Computed values

Ba₄CoAu (#12), on the lattice of Ba4PtAu / r2SCAN / G_H: 4.77 GPa / E_VRH: 12.30 GPa / Poisson's ratio (Hill): 0.289 / polycrystalline longitudinal elastic wave velocity v_l: 1.864 km/s / shear sound speed (polycrystalline): 1.016 km/s / elastic Debye temperature θ_D: 92.72 K
Sc₆AsN₅ (#157) / LDA (remark: doubtful: it relaxed to a cell whose proportions differ from the given one's by over 8%) / conduction-band effective mass: 0.76 m0
HfTe₂I₂ (#2) / revM06 / calculated E_g (direct): 3.069 eV
InSc₃O₆ (#8) / PBEsol / formation energy from the elements: -3.1 eV per atom
H₃PO₄ (phosphoric acid) (#8), at 2 GPa / rev-vdW-DF2 (remark: doubtful) / harmonic average of the effective mass of holes over crystal directions: 2.775 m0
Cd5Mg3S7Te (Cm) / PET-OMat-S (machine-learned potential) / formation energy from the elements: -0.9 eV per atom
CaPdCuGa2 (I-4m2), at 7.5 GPa / LDA / average DOS within approximately ±0.2 eV of the Fermi level: 0.500 states/eV per atom
Ti2N2S (Cmc21), +2% uniaxial strain along [001], other dimensions held / r2SCAN / lowest optical phonon frequency at Γ (imaginary shown as negative): 77.00 cm^-1 / average high-frequency dielectric constant: 7.118 / directionally averaged long-wavelength refractive index: 2.668
HfZrSnSe₆ (#156), at 1 GPa / PBEsol / volumetric change: -1.785 %
AgSbSeS (#160) / r2SCAN (remark: doubtful: the gap is so narrow that the bands may be inverted) / harmonic average of the effective mass of holes over crystal directions: 0.238 m0
Sr2Pt4Si3 (I-4m2), -3% biaxial strain in the (100) plane / r2SCAN-L (remark: doubtful: the k-mesh, or the interpolation on it, may be too coarse) / optical reflectivity at a wavelength of 589 nm: 47.63 % / real part of the complex refractive index at 589 nm: 2.341 / extinction coefficient κ (λ = 589 nm): 2.592
InGa₃S₄ (#160), at 2 GPa / rev-vdW-DF2 / mean atomic volume: 22 Å³/atom
Sr₅Ca (#123) / PBEsol / average DOS within approximately ±0.2 eV of the Fermi level: 1.201 states/eV per atom / G_H: 6.51 GPa / E_VRH: 16.72 GPa / C11: 14.64 GPa / C12: 11.70 GPa / C13: 11.95 GPa
MnGe₂ (#123), spins alternating (001) planes / PBEsol+SOC / magnetization M: 0.0 Bohr magnetons per atom
MgIn₂ (#139), +4.5% uniaxial strain along [110], other dimensions held / MACE-MPA-0 (machine-learned potential) (remark: without LO-TO splitting) / highest-frequency Γ mode without LO–TO splitting: 158 cm^-1
CuNCO (#63) / rVV10 / harmonic average of the effective mass of holes over crystal directions: 1.111 m0 / G_H: 11.59 GPa / E_VRH: 29.66 GPa / Poisson's ratio (Hill): 0.279
CuAl2-type AgIn₂, +1.5% uniaxial strain along [001] / PBEsol / mean atomic volume: 22 Å³/atom [observed: unstrained AgIn2 (I4/mcm): volume 22.17 Å³/atom (diffraction)]
SnTiO3 (I4/m) / SevenNet-0 (machine-learned potential) / C11: 63.54 GPa / C12: 25.77 GPa / C13: 45.70 GPa / C33: 158.9 GPa / C44: -143.1 GPa
MgCd2Te3 (Cm), Imm2 order / r2SCAN / ΔE relative to the Cc configuration: -0.017 meV atom⁻¹
Sc₃As₂Se (#194), -1.5% uniaxial strain along [0001] / PBEsol / mean atomic volume: 20 Å³/atom
BeCP₂ (#122) / HSE06 / calculated E_g (direct): 1.678 eV
Li₂SrSe₂ (#164) / LDA (VWN) / harmonic average of the effective mass of holes over crystal directions: 0.497 m0
Rb₂NaNbO₄ (#121) / HSE06 / formation energy from the elements: -2.2 eV per atom
PbSi₅Ge₆ (#21) / r2SCAN / harmonic average of the effective mass of holes over crystal directions: 0.120 m0
SrTaSb₂ (#166) / MACE-MPA-0 (machine-learned potential) / C44: 48.44 GPa / Poisson's ratio (Hill): 0.280 / polycrystalline longitudinal elastic wave velocity v_l: 3.497 km/s / shear sound speed (polycrystalline): 1.934 km/s / elastic Debye temperature θ_D: 211.1 K
PtSn₄ (#152) / PBEsol / incompressibility: 76 GPa
cubic double perovskite ScPb₂TaO₆, at 6 GPa / HSE06 / calculated E_g (direct): 3.664 eV
SiSe₂ (silicon diselenide) (#122), at 6 GPa / HSE06 / calculated E_g (direct): 2.463 eV / harmonic average of the effective mass of holes over crystal directions: 0.402 m0
Ni9Cd3CN2 (P-3m1) / r2SCAN / formation energy from the elements: -0.1 eV per atom
Hg₂Mg₄SeTe₅ (#156) / r2SCAN / mean atomic volume: 33 Å³/atom
MgBeMn2Te4 (R3m) / PBEsol (remark: not the ground state) / incompressibility: 43 GPa
WSn₂Se₆ (#187), on the lattice of WMo2Se6 / r2SCAN+rVV10 / avg. NN distance r_NN: 2.488 Å / ⟨d_NN⟩ (Sn site, 6-fold coordination): 2.966 Å